First-principles data

Within revTPSS, SrPbZr2O6 (space group #121) (remark: doubtful: it includes the strain energy of another functional's geometry) is found to have a formation energy of -2.9 eV per atom.

Within r2SCAN, Al2ScInN4 (space group P2/m) (+2.4% uniaxial strain along [001]) is found to have a volume of 10 Å³ per atom.

B2 TiFe (+3.6% biaxial strain in the (001) plane, other dimensions held) was studied in PBEsol, where its mean distance to the nearest neighbour equals 2.587 Å, its shortest distance from Fe to its first shell of neighbours equals 2.587 Å and its longest distance from Fe to its first shell of neighbours equals 2.587 Å.

In experiments on LaLuO3 (Pnma), the optical gap is 5.6 eV (at an unstated temperature, on a single crystal). Within r2SCAN, LaLuO3 (space group P3m1) is found to have a calculated band gap of 4.6 eV.

rutile GeO2 (space group P42/mnm) (-2.4% uniaxial strain along [001]) was studied in PBEsol, where its mean transverse strain equals 0.885 %.

Within LDA, SnHfO3 (space group #148) (-3% biaxial strain in the (0001) plane) is found to have a hole mass (harmonic mean over directions) of 0.477 m_e, an energy relative to the unstrained cell of 19.11 meV/atom and a mean in-plane stress, positive in tension of -6.547 GPa.

Within MACE-MPA-0 (machine-learned potential), TiWIr2 (space group #123) is found to have a volume of 15 Å³ per atom.

Within PBE, Ag2AlBZrO6 (space group #160) is found to have a density of 4.957 g/cm³, a mean distance to the nearest neighbour of 1.797 Å, a lattice constant a of 5.566 Å, a lattice constant c of 16.51 Å and a mean distance from the Ag site to its first shell of neighbours of 2.829 Å.

ScInGaN3 (space group #164) was studied in PBE (remark: without LO-TO splitting), where its highest zone-center phonon frequency equals 623 cm⁻¹.

hafnium zirconate (space group #115) was studied in BLYP, where its volume equals 12 Å³ per atom.

Within rSCAN, Ba2HfZrO6 (space group #225) is found to have a calculated band gap of 3.9 eV.

Within MACE-MPA-0 (machine-learned potential), alumotantite (aluminum orthotantalate) (+0.8% biaxial strain in the (010) plane) is found to have a lowest optical phonon at the zone centre (negative if imaginary) of 77.94 cm⁻¹.